{"compound": "orthorhombic CsAu2P", "space_group": "Cmcm, orthorhombic", "method": "HSE12s", "calculated band gap [eV]": 1.62}
{"compound": "SrO3", "space_group": "Aea2", "system": "(100) surface, 14.7 Å film", "method": "HSE", "mean distance to the nearest neighbour [Å]": 1.695, "distance between the film's outermost nuclei [Å]": 13.42, "shortest distance between two atoms [Å]": 1.419}
{"compound": "monoclinic Cu2InSeS2", "space_group": "Cc, monoclinic", "system": "Te-for-Se substitution (Te_Se), site fraction 1/6", "method": "r²SCAN", "substitution energy [eV]": 0.46}
{"compound": "InGaAl3Sb5", "space_group": "Imm2", "system": "neutral Sb interstitial, 50-atom cell, from the pure elements", "method": "TM", "remark": "doubtful: it includes the strain energy of another functional's geometry", "defect formation energy [eV]": 2.63}
{"compound": "orthorhombic BiAlO3", "space_group": "Pnma, orthorhombic", "method": "HSE", "calculated band gap [eV]": 3.50}
{"compound": "orthorhombic Cs3KRb2S6", "space_group": "Imm2, orthorhombic", "method": "DD-r2SCANH", "calculated band gap [eV]": 4.22}
{"compound": "hexagonal Hf6RuIn2", "space_group": "P-62m, hexagonal", "system": "neutral Ru antisite on the Hf site (Ru_Hf) (13-fold site), 27-atom host supercell, chemical potentials taken from the elemental phases", "method": "r2SCAN+SOC", "remark": "doubtful: it includes the strain energy of another functional's geometry", "defect formation energy [eV]": 0.46}
{"compound": "tetragonal Sc4Ru3Si", "space_group": "P4/mmm, tetragonal", "system": "(110) surface, slab thickness = 4.6 Å", "method": "HSE", "density of states within about 0.2 eV of the Fermi level [states/eV per atom]": 0.504}
{"compound": "tetragonal Pd2NiAu", "space_group": "P4/mmm, tetragonal", "system": "(110) surface, slab thickness = 7.9 Å", "method": "r²SCAN", "work function [eV]": 5.02}
{"compound": "monoclinic K2ScBiTe4", "space_group": "P2/m, monoclinic", "system": "P-for-Te substitution (P_Te) (next to 2 Bi, 3 K and 1 Sc), site fraction 1/16", "method": "vdW-DF3-opt1", "calculated widest gap near the Fermi level [eV]": 1.344, "calculated gap between filled and empty levels [eV]": 0.000}
{"compound": "tetragonal MoIr", "space_group": "P4/mmm, tetragonal", "method": "GGA-PBEsol", "density of states within about 0.2 eV of the Fermi level [states/eV per atom]": 0.525, "mean Fermi velocity [10⁵ m/s]": 7.244}
{"compound": "orthorhombic ZnY2GeN4", "space_group": "Fmm2, orthorhombic", "method": "TPSSh", "calculated band gap [eV]": 1.41}
{"compound": "hexagonal Zr5In", "space_group": "P-62m, hexagonal", "system": "Mo-for-Zr substitution (Mo_Zr) (next to 2 In and 10 Zr), site fraction 1/30", "method": "GGA-PBEsol", "substitution energy [eV]": 0.92}
{"compound": "orthorhombic MoAl2", "space_group": "Cmcm, orthorhombic", "system": "(001) surface, slab thickness = 7.3 Å", "method": "r²SCAN", "density of states within about 0.2 eV of the Fermi level [states/eV per atom]": 0.690}
{"compound": "trigonal ZrNb2Si2C5", "space_group": "P3m1, trigonal", "system": "Al-for-Si substitution (Al_Si) (site 2 of 2), site fraction 1/8", "method": "r2SCAN+SOC", "density of states within about 0.4 eV of the Fermi level [states/eV per atom]": 0.225}
{"compound": "monoclinic HfZrS4", "space_group": "C2/m, monoclinic", "system": "2D sheet, 2L", "method": "HSE06+D3", "calculated smallest direct gap [eV]": 1.959}
{"compound": "monoclinic In4Al2N5As", "space_group": "Cm, monoclinic", "system": "neutral As antisite on the In site (As_In) (site 3 of 4), simulation box of 36 atoms", "method": "HSE", "density of states within about 0.4 eV of the Fermi level [states/eV per atom]": 0.059}
{"compound": "tetragonal Cu2MnSiS4", "space_group": "I-42m, tetragonal", "method": "HISS", "hole mass (harmonic mean over directions) [m_e]": 0.524, "largest spin moment on one atom [μB]": 4.432, "expt.": "Cu2MnSiS4 (Pmn21): ordered moment 4.1 μB (for Mn, give or take 0.1, at 2 K, by neutron diffraction, on a powder)"}
{"compound": "monoclinic SiSSe", "space_group": "C2/m, monoclinic", "system": "As-for-S substitution (As_S), As doping level: 25%", "method": "evGW@r2SCAN", "calculated widest gap near the Fermi level [eV]": 2.507, "calculated gap between filled and empty levels [eV]": 2.507}
{"compound": "orthorhombic nickel(II) selenite", "space_group": "Pnma, orthorhombic", "system": "(100) surface, slab thickness = 5.8 Å", "method": "HSE", "remark": "not the ground state", "surface energy [J/m2]": 0.48}
{"compound": "tetragonal barium manganese tungstate", "space_group": "I4/mmm, tetragonal", "system": "Mo-for-W substitution (Mo_W), site fraction 1/4", "method": "GGA-PBEsol", "remark": "not the ground state; doubtful: the moment doesn't fit the electron count, so bands are partly filled on this k-mesh", "net spin moment of the cell [μB]": 18.41, "largest spin moment on one atom [μB]": 3.944}
{"compound": "Ba2Ag", "space_group": "I4/mmm", "method": "MACE-MPA-0 (machine-learned potential)", "lowest optical phonon at the zone centre (negative if imaginary) [cm⁻¹]": 45.27}
{"compound": "triclinic Ba2SrIn2As4", "space_group": "P-1, triclinic", "system": "neutral Ba-site vacancy (V_Ba), 36-atom host supercell, chemical potentials taken from the elemental phases", "method": "SCAN+rVV10", "remark": "doubtful: it includes the strain energy of another functional's geometry", "defect formation energy [eV]": 4.26}
{"compound": "cubic BaInBi4", "space_group": "F-43m, cubic", "system": "Mg-for-In substitution (Mg_In), site fraction 1/4", "method": "BEEF-vdW", "remark": "doubtful: it includes the strain energy of another functional's geometry", "substitution energy [eV]": 0.56}
{"compound": "monoclinic ZrTi3Ge3Si5", "space_group": "P2, monoclinic", "system": "Al-for-Ge substitution (Al_Ge) (next to 2 Ge, 7 Si, 3 Ti and 2 Zr), site fraction 1/9", "method": "r²SCAN", "substitution energy [eV]": 0.21}
{"compound": "monoclinic MnCu2Zn6", "space_group": "C2/m, monoclinic", "method": "r²SCAN", "remark": "not the ground state", "density of states within about 0.2 eV of the Fermi level [states/eV per atom]": 0.329, "spin polarisation near the Fermi level [%]": -27.98, "largest spin moment on one atom [μB]": 3.862}
{"compound": "hexagonal Zr2V3Pt", "space_group": "P63/mmc, hexagonal", "method": "r2SCAN+SOC", "remark": "doubtful: it includes the strain energy of another functional's geometry", "energy of formation [eV/atom]": -0.47}
{"compound": "tetragonal Rh3Al", "space_group": "I4/mmm, tetragonal", "system": "Hg-for-Al substitution (Hg_Al), site fraction 1/8", "method": "HSE", "substitution energy [eV]": 2.92}
{"compound": "tetragonal LuAg4", "space_group": "I4/m, tetragonal", "system": "(100) surface, slab thickness = 9.9 Å", "method": "BEEF-vdW", "remark": "doubtful: it includes the strain energy of another functional's geometry", "surface energy [J/m2]": 1.17}
{"compound": "tetragonal Ba2NiPd3P8", "space_group": "P-4m2, tetragonal", "method": "PBEsol+DMFT", "largest lasting moment of a d shell in the paramagnet [μB]": 0.055, "largest instantaneous moment of a d shell [μB]": 0.979, "mass enhancement of the quasiparticles": 1.054}
{"compound": "rhombohedral Sn2Si7C", "space_group": "R3m, rhombohedral", "system": "neutral C antisite on the Si site (C_Si) (site 5 of 7), 40-atom host supercell, chemical potentials taken from the elemental phases", "method": "HSE", "remark": "doubtful: it includes the strain energy of another functional's geometry", "defect formation energy [eV]": 2.18}
{"compound": "orthorhombic Sn2OFBr", "space_group": "Cmme, orthorhombic", "system": "(110) surface, slab thickness = 10.3 Å", "method": "HSE", "calculated smallest direct gap [eV]": 2.943}